First-principles data

formula; symmetry; case; experimental value; theory; volume [Å³/atom]
AlGaInP3; P3m1; -1% (10-10) biaxial strain; -; PET-OMat-S (machine-learned potential); 22
C2Ge4PbSi5; Cm; +0.5% (001) biaxial strain; -; r²SCAN; 19
Ni3Pd; Fm-3m; under 6 GPa; -; GGA-PBEsol; 11
Ag3Co3Fe2; P4mm; -1.2% axial strain in the [100] direction; -; EAM (force field); 14
Pb3ZrTi2O9; P4mm; -; -; GGA-PBEsol; 13
10H-SZn; -; +1% (10-10) biaxial strain; unstrained SZn (10-layer polytype, P63mc): volume = 19.76 Å³/atom (diffraction); GGA-PBE; 20
MoS3SeSn; P3m1; under 6 GPa; -; r2SCAN+rVV10; 19
BiSb3SeTe5; Imm2; +1.5% (001) biaxial strain; -; PET-OMAD-S (machine-learned potential); 31
Ga6Mn3V2; Pmmn; -; -; GGA-PBE; 15
AgNaO6Ta2; R3; under 2 GPa; -; GGA-PBEsol; 12
delafossite InAgO2; R-3m; -; volume = 14.63 Å³/atom (diffraction); PET-OMAD-S (machine-learned potential); 15
nevskite (BiSe); -; -; BiSe (Fm-3m): volume = 26.87 Å³/atom (diffraction); PET-MAD-S 1.6+D3(BJ) (machine-learned potential); 30